Simulation summary

crystal & symmetry & system & expt. & method & remark & result \\
\hline
ordered Hf$_{0.5}$Zr$_{0.5}$O$_2$ & Cmmm & neutral vacancy on the hafnium sublattice, 24-atom cell & - & PBEsol & - & computed widest gap near the Fermi level 3.548 eV; computed gap between filled and empty levels 3.548 eV \\
GeSi5N8 & Pm & neutral N vacancy (site 1 of 8), 28-atom cell & - & PBE & - & computed widest gap near the Fermi level 1.375 eV; computed gap between filled and empty levels 0.065 eV \\
ordered Al$_{0.25}$In$_{0.75}$N & P$\bar{4}$3m & substitutional germanium impurity at the aluminum site, 1 in 4 & - & LDA & - & computed widest gap near the Fermi level 0.385 eV; computed gap between filled and empty levels 0.000 eV \\
ordered MgS$_{0.5}$Se$_{0.5}$ & P$\bar{4}$m2 & substitutional arsenic impurity at the selenium site, 1 in 8 & - & mBJ & - & computed widest gap near the Fermi level 2.866 eV; computed gap between filled and empty levels 0.000 eV \\
aluminate sodalite Al$_6$Ca$_4$O$_{12}$S & - & neutral vacancy on the aluminum sublattice, 46-atom cell & - & HSE06 & - & computed widest gap near the Fermi level 3.247 eV; computed gap between filled and empty levels 0.898 eV; net spin moment of the cell 3 μB; largest spin moment on one atom 0.576 μB \\
CuCdMg$_4$O$_6$ & P2/m & - & - & HSEsol & doubtful & computed widest gap near the Fermi level 2.982 eV \\
Be$_2$CaCS & P3m1 & under +1.2% of biaxial strain in the (0001) plane (on the ordered crystal's own axes) & - & HSE06 & - & computed widest gap near the Fermi level 2.083 eV; computed gap between filled and empty levels 2.083 eV \\
Cu2InGaTe4 & I-4 & neutral In interstitial, 32-atom cell & Cu2InGaTe4 (alloy, I-42d): band gap = 1.27 eV (film, optical absorption) & PBE+D3(BJ) & - & computed widest gap near the Fermi level 0.390 eV; computed gap between filled and empty levels 0.000 eV \\
CsK3Cl4 & Pm-3m & neutral K vacancy, 32-atom cell & - & PBE+D3 & - & computed widest gap near the Fermi level 4.859 eV; computed gap between filled and empty levels 0.000 eV \\
1T-SnS$_2$ & - & under -2.4% of biaxial strain in the (0001) plane & unstrained SnS2 (CdI2 type, berndtite, P-3m1): band gap = 2.2 eV & PBE+D2 & - & computed widest gap near the Fermi level 1.300 eV; computed gap between filled and empty levels 1.300 eV \\
greenockite (CdS) & - & - & band gap = 2.42 eV & WC & - & computed widest gap near the Fermi level 1.252 eV; computed gap between filled and empty levels 1.252 eV \\
Hf$_3$Ge$_3$N$_8$ & Imm2 & neutral vacancy on the germanium sublattice (5-fold site), 28-atom cell & - & r2SCAN & - & computed widest gap near the Fermi level 1.584 eV; computed gap between filled and empty levels 1.584 eV \\
Ga$_3$P$_2$As & P1 & - & - & PBE+D3(BJ) & - & computed widest gap near the Fermi level 1.085 eV; computed gap between filled and empty levels 1.085 eV \\
ordered Al$_{0.75}$Ga$_{0.25}$N & Pm$\bar{3}$m & neutral vacancy on the aluminum sublattice, 32-atom cell & Al0.75Ga0.25N (alloy, wurtzite, P63mc): band gap = 5.25 eV (film, 300 K, deep-UV photoluminescence) & HSEsol & doubtful: the moment doesn't fit the electron count, so bands are partly filled on this k-mesh & computed widest gap near the Fermi level 2.796 eV; computed gap between filled and empty levels 0.000 eV; net spin moment of the cell 1.247 μB; largest spin moment on one atom 0.100 μB \\
GaInCu$_2$O$_4$ & P$\bar{3}$m1 & substitutional lead impurity at the indium site, 1 in 4 & - & PBEsol & - & computed widest gap near the Fermi level 0.212 eV; computed gap between filled and empty levels 0.000 eV \\
ordered AlP$_{0.75}$As$_{0.25}$ & P$\bar{4}$m2 & under +1.5% of biaxial strain in the (001) plane & - & TPSS & - & computed widest gap near the Fermi level 1.502 eV; computed gap between filled and empty levels 1.502 eV \\
ordered Si$_{0.5}$Ge$_{0.25}$Sn$_{0.25}$ & P3m1 & - & - & HSE06 & - & computed widest gap near the Fermi level 0.364 eV; computed gap between filled and empty levels 0.364 eV \\
Zn$_3$CdS$_3$Se & Cm & substitutional phosphorus impurity at the sulfur site (site 2 of 6), 8.33% P & - & HSE06 & - & computed widest gap near the Fermi level 1.842 eV; computed gap between filled and empty levels 0.000 eV \\
FeLi$_3$F$_6$ & P$\bar{3}$1m & substitutional oxygen impurity at the fluorine site, 5.56% O & - & HSE06 & doubtful & computed widest gap near the Fermi level 3.482 eV \\
ordered Cd$_{0.5}$Zn$_{0.5}$O & Cm & under +3% of biaxial strain in the (10-10) plane (on the ordered crystal's own axes) & - & PBE0 & - & computed widest gap near the Fermi level 1.831 eV; computed gap between filled and empty levels 1.831 eV \\
Mg7ZnO8 & Cmmm & - & - & HSE06 & - & computed widest gap near the Fermi level 5.631 eV; computed gap between filled and empty levels 5.631 eV \\
GaAlO3 & R-3 & - & GaAlO3 (alloy, R-3c): band gap = 6.45 eV (film, XPS energy-loss onset) & PBE & - & computed widest gap near the Fermi level 3.779 eV; computed gap between filled and empty levels 3.779 eV \\
YGa$_3$N$_4$ & P$\bar{4}$3m & substitutional zinc impurity at the yttrium site, 1 in 4 & - & rVV10 & - & computed widest gap near the Fermi level 1.361 eV; computed gap between filled and empty levels 0.000 eV \\
GeSi$_2$N$_4$ & Pm & neutral vacancy on the nitrogen sublattice (site 5 of 8), 28-atom cell & - & PBE & - & computed widest gap near the Fermi level 1.196 eV; computed gap between filled and empty levels 0.000 eV \\
MgZnGeO4 & I212121 & - & - & PBE & - & computed widest gap near the Fermi level 2.485 eV; computed gap between filled and empty levels 2.485 eV \\
HgTe & P3$_2$21 & - & HgTe (F-43m): band gap = 0 eV (a semimetal, at an unstated temperature) & r2SCAN+D4 & - & computed widest gap near the Fermi level 1.024 eV; computed gap between filled and empty levels 1.024 eV \\
Zn3SSe2 & P3m1 & - & - & r2SCAN0 & - & computed widest gap near the Fermi level 3.434 eV; computed gap between filled and empty levels 3.434 eV \\
TiZrS$_3$Se & P3m1 & substitutional chlorine impurity at the selenium site, 1 in 4 & - & r2SCAN+D3(BJ) & doubtful: the moment doesn't fit the electron count, so bands are partly filled on this k-mesh & computed widest gap near the Fermi level 0.528 eV; computed gap between filled and empty levels 0.000 eV \\
Ga$_2$InP$_3$ & I$\bar{4}$m2 & - & - & r2SCAN+D3(BJ) & - & computed widest gap near the Fermi level 1.617 eV; computed gap between filled and empty levels 1.617 eV \\
CsO & Immm & N substituting for O, 1 in 16 & - & PBEsol & - & computed widest gap near the Fermi level 0.496 eV; computed gap between filled and empty levels 0.496 eV \\
In2GaPAs2 & P1 & - & - & B3LYP & - & computed widest gap near the Fermi level 0.774 eV; computed gap between filled and empty levels 0.774 eV \\
MoSeTe & P$\bar{6}$m2 & substitutional bismuth impurity at the selenium site, 1 in 8 & - & PBE & - & computed widest gap near the Fermi level 0.470 eV; computed gap between filled and empty levels 0.000 eV \\